{"compound": "NaGaO2", "space_group": "R-3m", "method": "HSE06 hybrid DFT", "computed energy gap [eV]": 5.02}
{"compound": "Au10In3", "space_group": "P6_3/m", "method": "r2SCAN meta-GGA", "bulk elastic modulus [GPa]": 132}
{"compound": "LiCuAl2Te4", "space_group": "I-4", "method": "the study of doping limits (r²SCAN+rVV10, against HSE06's band edges)", "n-type doping limit (E_CBM − E_F) [eV]": 1.44, "p-type dopability limit above the valence band edge [eV]": 0.06}
{"compound": "chalcopyrite AgGaS2", "method": "DD-r²SCANH with spin-orbit coupling", "computed energy gap [eV]": 2.61, "measured": "band gap = 2.7 eV (77 K, photoluminescence excitation)"}
{"compound": "Tb32CuPo31", "space_group": "Pm-3m", "method": "r²SCAN+rVV10", "formation energy from the elements [eV per atom]": -1.16}
{"compound": "Ti3N2", "space_group": "R-3c", "method": "r2SCAN meta-GGA", "elongation of the equilibrium crystal shape": 1.11, "Wulff shape flatness": 1, "weighted surface energy of the Wulff shape [J m-2]": 2.312, "E_f of a 5 nm nanoparticle [eV per atom]": -1.417, "equilibrium crystal shape (ECS) sphericity Ψ": 0.94}
{"compound": "cubic Mg3N2", "method": "HISS", "computed HISS band gap [eV]": 3.55, "computed E_g^dir − E_g (HISS) [eV]": 0.00, "measured": "band gap = 2.8 eV"}
{"compound": "CaLaMgTaO6", "space_group": "Pc", "method": "r²SCAN+rVV10", "V/N [Å³ per atom]": 12.2}
{"compound": "Pd4SiAs", "space_group": "Pnma", "method": "r2SCAN meta-GGA", "lowest E_f (antisite pair) [eV]": 0.48}
{"compound": "NiCu15", "space_group": "P-6m2", "system": "interstitial F", "method": "r2SCAN meta-GGA", "interstitial fluorine binding energy [eV]": 0.08, "lattice volume expansion due to a single fluorine interstitial [Å³]": 15.1, "change in total cell magnetisation on addition of one fluorine atom [Bohr magnetons]": 0.00}
{"compound": "ThCr2Si2-type BaRh2As2(001)", "method": "the study of adsorption in HSE06+D4 (starting from r²SCAN's structures)", "ΔE_H* (HSE06+D4) [eV]": 0.43, "HSE06-D4 adsorption energy of CO [eV]": -0.67, "E_ads(H) − E_ads(CO) (HSE06+D4) [eV]": 1.10}
{"compound": "CuCd2GaTe4", "space_group": "I-42m", "method": "HSE06 hybrid DFT", "computed smallest direct gap [eV]": 1.34, "computed SOC-corrected band gap [eV]": 1.06}
{"compound": "AuGa2(110)", "space_group": "Fm-3m", "method": "r2SCAN meta-GGA", "WF [eV]": 4.41}
{"compound": "Ag2HfTe3", "space_group": "C2/m", "method": "DD-r²SCANH with spin-orbit coupling", "computed energy gap [eV]": 0.99}
{"compound": "GdBiO3", "space_group": "R-3", "method": "r2SCAN meta-GGA", "formation energy from the elements [eV per atom]": -2.45}
{"compound": "TaWB", "space_group": "C2/m", "system": "spin-restricted", "method": "r2SCAN meta-GGA", "crystallographic density D_x [g/cm³]": 16.17, "cohesive energy [eV per atom]": 7.83, "density of states at the Fermi energy [per eV per atom]": 0.265}
{"compound": "Al4SiC4", "space_group": "Pnma", "system": "elements: metals", "method": "r2SCAN meta-GGA", "lowest E_f (antisite pair) [eV]": -0.28}
{"compound": "Ni3Si4(20-1)", "space_group": "C2/m", "method": "r2SCAN meta-GGA", "remark": "on (20−1), S next to Ni and Si, H to Si", "adsorption energy ΔE_ads of H2S dissociated into neighboring fragments, calculated with r2SCAN [eV]": -1.18}
{"compound": "TmCrO3", "space_group": "Pnma", "method": "r²SCAN+U", "V/N [Å³ per atom]": 10.6}
{"compound": "NaLaMgTeO6", "space_group": "P21/m", "system": "(001) surface", "method": "r²SCAN+rVV10", "remark": "the crystal distorts in a learned potential", "E_vac − E_CBM (semilocal DFT) [eV]": 2.27, "semilocal IP [eV]": 6.29}
{"compound": "Sc2ZrTe4", "space_group": "C2/m", "method": "r²SCAN, with faces that a learned potential relaxed and DFT didn't", "formation energy of a 5 nm nanoparticle from MLIP-relaxed slabs (no DFT relaxation) [eV per atom]": -1.151}
{"compound": "Zn5Al2S8", "space_group": "I-4m2", "method": "HSE06 hybrid DFT", "computed energy gap [eV]": 3.55}
{"compound": "antifluorite Rb2O", "space_group": "Fm-3m", "method": "r2SCAN meta-GGA", "shear modulus [GPa]": 11, "elastic modulus (E) [GPa]": 28}
{"compound": "B1 CdO", "method": "r²SCANh", "computed smallest direct gap [eV]": 2.22, "crystallographic density D_x [g/cm³]": 8.25, "E_compound − E_competing phases [meV per atom]": -345, "measured": "smallest direct gap = 2.22 eV (polycrystal, optical, degenerate n-type, annealed at 800 C, Burstein-shifted, photocurrent spectroscopy), density = 8.15 g/cm³ (293 K, crystalline)"}
{"compound": "TmNb2Fe9", "space_group": "R-3m", "method": "r2SCAN meta-GGA", "crystallographic density D_x [g/cm³]": 8.56, "E_compound − E_competing phases [meV per atom]": 6, "density of states at the Fermi energy [per eV per atom]": 0.57}
{"compound": "BaCdAl4O8", "space_group": "P-31m", "method": "HSE06 hybrid DFT", "magnetic moment [Bohr magnetons per atom]": 0.00}
{"compound": "ErNiSi3", "space_group": "Cmmm", "system": "(131) surface", "method": "RPBE", "RPBE adsorption energy of C [eV]": 2.89}
{"compound": "Co4Pd3", "space_group": "R-3m", "system": "spin-restricted", "method": "r2SCAN meta-GGA", "formation energy from the elements [eV per atom]": 0.47}
{"compound": "NiGa2Se4", "space_group": "I-4", "system": "spin-restricted", "method": "r2SCAN meta-GGA", "crystallographic density D_x [g/cm³]": 5.34, "cohesive energy [eV per atom]": 3.40, "density of states at the Fermi energy [per eV per atom]": 1.161}
{"compound": "Zr2V2C3", "space_group": "C2/m", "system": "dilute Be dopant", "method": "r2SCAN meta-GGA", "C-site substitutional solution enthalpy of Be [eV]": 1.84, "C-site substitutional solution enthalpy of Be at solute saturation [eV]": 2.11, "volume change per Be atom substituting for C [Å³]": 4.1}
{"compound": "CaV5O7", "space_group": "P2_1", "method": "r²SCAN+U", "crystallographic density D_x [g/cm³]": 5.00, "E_compound − E_competing phases [meV per atom]": 17}
{"compound": "Sr2Cu2In", "space_group": "Immm", "method": "r²SCAN+rVV10", "V/N [Å³ per atom]": 25.1}